Simulation summary

PBEsol run on (010) orthorhombic Al₃CoNiPt surface (space group Amm2, No. 38), thickness t = 4.1 Å finished: work function = 4.87 eV
PET-OMAD-S (machine-learned potential) run on trigonal GaIn₂Sb₃ (space group P3m1, No. 156) finished: volume = 32.6 Å³ per atom
r2SCAN+rVV10 run on W2Se3Te (space group P3m1) finished: calculated widest gap near the Fermi level = 0.955 eV, calculated gap between filled and empty levels = 0.955 eV
r2SCAN run on LaScAlGaO6 (space group R3) finished: energy of formation = -3.20 eV per atom
GFN1-xTB (tight binding) run on orthorhombic ordered Ga₀.₅Al₀.₅As (space group Pmn2₁, No. 31) finished: volume = 22.8 Å³ per atom
PBEsol+D3(BJ) run on 1T-SnSe2 (space group P-3m1) finished: hole mass (harmonic mean over directions) = 0.920 m_e
PET-OMat-S (machine-learned potential) run on (101̄1) rhombohedral IrRu surface (space group R3̄m, No. 166), thickness t = 9.4 Å finished: surface energy = 2.77 J/m²
PBEsol run on monoclinic nickel diarsenide (space group C2/c, No. 15) finished: calculated band gap = 0.24 eV [measured: NiAs2 (β, rammelsbergite, marcasite type, Pnnm): band gap = 0.05 eV (ceramic, approximate thermal gap from 400-500 K data, sintered sample, resistivity versus temperature)]
LDA run on HfSnSe4 (space group Pc) (remark: doubtful: it includes the strain energy of another functional's geometry) finished: energy of formation = -0.73 eV per atom
LDA run on trigonal CHfMoO (space group P3m1, No. 156) finished: density of states within about 0.4 eV of the Fermi level = 0.421 states/eV per atom
revPBE+D3(BJ) run on CaC2-type LuC2 (space group I4/mmm), (100) surface, 5.3 Å film (remark: doubtful: it includes the strain energy of another functional's geometry) finished: surface energy = 1.79 J/m²
r2SCAN run on monoclinic Ga₂InN₆Sc₂Y (space group Cm, No. 8) finished: mean distance from Sc to its 6 nearest neighbours = 2.262 Å, mean distance from Y to its 6 nearest neighbours = 2.331 Å
PBE run on monoclinic BiNaO₆TiZr (space group Cm, No. 8) finished: mean electronic relative permittivity = 4.232, long-wavelength refractive index (mean over directions) = 2.057
LDA run on tetragonal AsBaFe₂P (space group I4mm, No. 107) (remark: doubtful: it includes the strain energy of another functional's geometry) finished: energy of formation = -0.84 eV per atom
r2SCAN+D3(BJ) run on monoclinic ordered In₀.₇₅Ga₀.₂₅Se (space group Pm, No. 6), 2D sheet, 2L finished: hole mass (harmonic mean over directions) = 2.416 m_e
MACE-MPA-0 (machine-learned potential) run on triclinic Al₂B₁₂CN₁₃ (space group P1, No. 1), middle dopant pair (remark: doubtful: it includes the strain energy of another functional's geometry) finished: interaction energy of the pair (negative for attraction) = -0.949 eV
PBE run on rhombohedral BiRh₂SbZr₂ (space group R3m, No. 160), Se substituting for Bi, sublattice concentration 1/4 finished: substitution energy = 0.29 eV
LDA run on NaZnSb (space group P4/nmm), (100) surface, 6.6 Å film finished: work function = 3.47 eV
PBEsol run on Ti3Ta3Ru4Cu2 (space group P-3m1), (10-10) surface, 11.4 Å film finished: work function = 4.02 eV
PBE+D3(BJ) run on theta-Al2O3 (space group C2/m), (100) surface, 17.0 Å film finished: ionization potential = 6.73 eV
r2SCAN+rVV10 run on LiCaSn (space group P-6m2), Cd substituting for Li (3-fold site), 1 in 12 finished: substitution energy = -0.17 eV
SCAN run on In3AlN4 (space group P3m1) finished: calculated widest gap near the Fermi level = 0.542 eV, calculated gap between filled and empty levels = 0.542 eV
r2SCAN run on ScInGa2O6 (space group R3) finished: volume = 10.9 Å³ per atom
PBE run on CoCuSi2 (space group Pmc21), (010) surface, 11.5 Å film finished: surface energy = 1.58 J/m²
PBE run on trigonal ordered Ge₁.₅Si₁.₅C (space group P3m1, No. 156), neutral C monovacancy (next to 3 Ge and 1 Si), 32-site supercell finished: density of states within about 0.4 eV of the Fermi level = 0.173 states/eV per atom
r2SCAN run on (101̄1) ilmenite cadmium titanate surface, thickness t = 17.3 Å finished: calculated smallest direct gap = 3.415 eV [measured: CdTiO3 (R-3): band gap = 4.0 eV (film, 151.04 nm, UV-Vis transmission)]
HSE06 run on corundum-type In2O3 (space group R-3c), (0001) surface, 7.3 Å film finished: calculated band gap = 3.08 eV [measured: bulk In2O3 (corundum type, R-3c): band gap = 3.0 eV (approximate)]
revPBE run on rhombohedral GaIn₂O₆Sc (space group R3, No. 146) (remark: doubtful) finished: hole mass (harmonic mean over directions) = 2.000 m_e
PBE run on monoclinic sodium chromite (space group C2/m, No. 12), neutral O self-interstitial, 32-atom host supercell, chemical potentials taken from the elemental phases (remark: doubtful: it includes the strain energy of another functional's geometry) finished: defect formation energy = 2.59 eV
r2SCAN+rVV10 run on cadmium chromium sulfide thiospinel finished: volume = 19.2 Å³ per atom [measured: volume = 19.05 Å³/atom (diffraction)]
PBEsol+D3(BJ) run on (112̄0) rhombohedral Al₂AsIn₃P₄ surface (space group R3m, No. 160), thickness t = 4.0 Å (remark: doubtful: it includes the strain energy of another functional's geometry) finished: surface energy = 0.87 J/m²
PBEsol run on (112̄0) rhombohedral NiPt surface (space group R3̄m, No. 166), thickness t = 8.0 Å finished: density of states within about 0.2 eV of the Fermi level = 1.685 states/eV per atom, spin polarisation near the Fermi level = -57.54 %, largest spin moment on one atom = 0.896 μB